Computed values

Ba₂NiUO₆ (Fm3̄m)
functional: HSE06
calculated bandgap energy: 3.2 eV

Pd₂US₄ (I4₁/a)
functional: HSE06
calculated bandgap energy: 1.6 eV

Ba₄BiS₂ (Cmcm)
functional: HSE06
calculated bandgap energy: 0.1 eV

CuTiF₆ (P1̄)
functional: HSE06
calculated bandgap energy: 4.6 eV

Cu₂MnCl₆ (P2₁/c)
functional: r2SCAN+U
calculated bandgap energy: 0.3 eV

PuO₂(SO₄) (P2₁/c)
functional: r2SCAN+U
calculated bandgap energy: 2.0 eV

YPd₃S₄ (Pm3̄n)
functional: HSE06
calculated bandgap energy: 0.0 eV

CsNpBS₄ (P2₁/m)
functional: r²SCAN
calculated bandgap energy: 0.8 eV

MgPu₂Br₆ (C2/m)
functional: HSE06
calculated bandgap energy: 1.2 eV

Ba8In2Sn (C2/m)
functional: r²SCAN
calculated bandgap energy: 0.0 eV

fluorite UO₂
functional: HSE06
calculated bandgap energy: 2.5 eV
experimental value: band gap 2.0 eV (fluorite)

Ti₇Zn₃ (C2/m)
functional: r²SCAN
calculated bandgap energy: 0.0 eV